Ta2O5 (Cm), +0.75% shear strain between [001] and [010] by HSE06@PBE -> calculated smallest valence-to-conduction band gap at the same k-point 5.146 eV [measured: unstrained Ta2O5 (Amm2): band gap = 4.0 eV (powder, diffuse reflectance)]
TiBaO2S (No. 6), uniaxial [010] strain of -2.4% by PBEsol -> calculated bandgap 1.64 eV
Mo2WTa (No. 10), -2% (001) biaxial strain by PET-OMAD-S (machine-learned potential) -> volume 15.7 Å3/atom
ZrPbNAs (No. 156), at 1 gigapascals by rev-vdW-DF2 -> a-axis length 3.451 angstrom, lattice parameter c 8.541 angstrom, crystallographic density Dx 7.303 g/cm^3, mean nearest-neighbour distance 2.423 angstrom, shortest As–neighbor distance in the first coordination shell 2.670 angstrom, longest As–X distance (X = first-shell neighbor) 2.670 angstrom
RuBiO3 (No. 161), +3% (0001) biaxial strain by PBEsol -> density of states N(E) averaged over approximately EF ± 0.2 eV 0.652 states/eV per atom, strain-induced change in total energy 23.67 meV per atom, direction-averaged in-plane stress σip (positive for tension) 10.62 GPa
MnRb2I6O18 (No. 148) by PBE+U -> heat of formation -1.14 eV/atom
MoW2O9 (No. 65), +3.6% (001) biaxial strain by PBE0@PBE -> calculated smallest valence-to-conduction band gap at the same k-point 2.858 eV
SnLi2F6 (No. 162), uniaxial strain ∥ [11-20]: +1%, transverse dimensions constant by PW91 (remark: doubtful) -> hole effective mass (harmonic mean over directions) 2.622 m₀
NiYKO3 (No. 44), lattice parameters set to KYPdO3 values by PBE (remark: doubtful) -> density of states N(E) averaged over approximately EF ± 0.2 eV 0.335 states/eV per atom
CdZnSn2O6 (R3), +3.38% shear strain between [1-100] and [0001] by HSE06@PBE -> calculated bandgap 2.99 eV
SnGeO4 (No. 31), uniaxial [100] strain of +3% by PBEsol -> hole effective mass (harmonic mean over directions) 1.430 m₀, strain-induced change in total energy 8.748 meV per atom, axial stress under uniaxial loading (tensile positive) 8.619 GPa
ZnY (No. 166) by LDA -> volume 23.1 Å3/atom [measured: ZnY (Pm-3m): volume = 22.56 Å³/atom (diffraction)]
BaCaTiZrO6 (F-43m) by MACE-MPA-0 (machine-learned potential) (remark: without LO-TO splitting) -> top zone-centre optical mode 793 1/cm
spinel Cr2ZnS4 by PBE -> total magnetic moment per atom 0.86 μB per atom [measured: saturation moment per atom = 0.8571 μB (single crystal, in a saturating field, 1.5 K, pulsed-field magnetisation)]
MnSrSi2 (No. 139) by MACE-MPA-0 (machine-learned potential) -> elastic tensor component C44 32.64 GPa, Poisson's ratio (Voigt–Reuss–Hill average) 0.296, longitudinal wave velocity of the polycrystalline aggregate 5.112 km s⁻¹, transverse sound velocity vt of the polycrystalline aggregate 2.750 km s⁻¹, Debye temperature (elastic) 332.6 K
InGa2As3 (Imm2), at 1 GPa by HSE06 -> calculated bandgap 1.05 eV
VSn2S6 (P-3m1), -3% uniaxial strain along [11-20] by PBE+D3(BJ) -> a-axis length 3.539 angstrom, lattice parameter c 17.17 angstrom, crystallographic density Dx 4.370 g/cm^3, mean nearest-neighbour distance 2.489 angstrom, shortest S–neighbor distance in the first coordination shell 2.403 angstrom, longest S–X distance (X = first-shell neighbor) 2.558 angstrom
TaBiBa2O6 (No. 25), lattice parameters set to Pb2BiTaO6 values by LAK -> effective mass of electrons 0.93 m₀
Hf3SrBa2O9 (No. 123) by PBE -> heat of formation -3.32 eV/atom
NiCo3Si8 (No. 166), at 20 gigapascals by PW91 -> density of states N(E) averaged over approximately EF ± 0.4 eV 0.241 states/eV per atom
Ag2S (Cmce) by MACE-MPA-0 (machine-learned potential) -> heat of formation 0.02 eV/atom [measured: Ag2S (acanthite, P21/c): formation enthalpy = -32 kJ/mol, or -0.111 eV/atom (298.15 K)]
B1 CsCl, +1% (001) biaxial strain by PBEsol -> crystallographic density Dx 3.346 g/cm^3, mean nearest-neighbour distance 3.440 angstrom, shortest Cs–neighbor distance in the first coordination shell 3.440 angstrom, longest Cs–X distance (X = first-shell neighbor) 3.485 angstrom, strain perpendicular to the (001) plane -0.292 % [measured: unstrained CsCl (halite type, Fm-3m): density = 3.23 g/cm³ (high-temperature phase)]
V3Ga3As8 (No. 174) by SevenNet-0 (machine-learned potential) (remark: without LO-TO splitting) -> top zone-centre optical mode 336 1/cm
Sn5CdMg2O8 (No. 6) by HSE06@PBE -> calculated smallest valence-to-conduction band gap at the same k-point 1.782 eV
rock-salt CrN (Fm-3m), -1% uniaxial strain along [111] by SevenNet-0 (machine-learned potential) (remark: not the ground state) -> strain-induced change in total energy -0.236 meV per atom, axial stress under uniaxial loading (tensile positive) 0.821 GPa
TaSSe (P-6m2) by r²SCAN -> density of states N(E) averaged over approximately EF ± 0.2 eV 0.751 states/eV per atom
wurtzite BP (P63mc) by PET-OMat-S (machine-learned potential) (remark: without LO-TO splitting) -> top zone-centre optical mode 799 1/cm [measured: BP (zinc blende, F-43m): highest zone-centre phonon = 794 cm⁻¹ (300 K, Raman scattering)]
NiNbSi (No. 216) by PBE (remark: doubtful: it includes the strain energy of another functional's geometry) -> heat of formation -0.34 eV/atom
BiAsSe2Te, sheet, both in-plane lattice constants changed by -1% by PBE -> strain-induced change in total energy 1.800 meV per atom, average in-plane stress σ2D (+ tensile, − compressive) -0.898 N/m
NiCoGeSi (No. 25), -3% (100) biaxial strain by r²SCAN -> Fermi velocity averaged over the Fermi surface 3.272 10⁵ m/s, strain-induced change in total energy 10.78 meV per atom, direction-averaged in-plane stress σip (positive for tension) -5.077 GPa
Mo3NbS7Se (No. 156), -1% (0001) biaxial strain by GFN1-xTB (tight binding) (remark: doubtful: it relaxed to a cell whose proportions differ from the given one's by over 8%) -> density of states N(E) averaged over approximately EF ± 0.4 eV 0.255 states/eV per atom, strain-induced change in total energy 1.750 meV per atom, direction-averaged in-plane stress σip (positive for tension) -1.767 GPa
GaSc4N5 (No. 139) by PBE -> crystallographic density Dx 4.714 g/cm^3, mean nearest-neighbour distance 2.201 angstrom, a-axis length 3.176 angstrom, lattice parameter c 22.32 angstrom, mean bond length between the Ga site and its 6 nearest neighbours 2.223 angstrom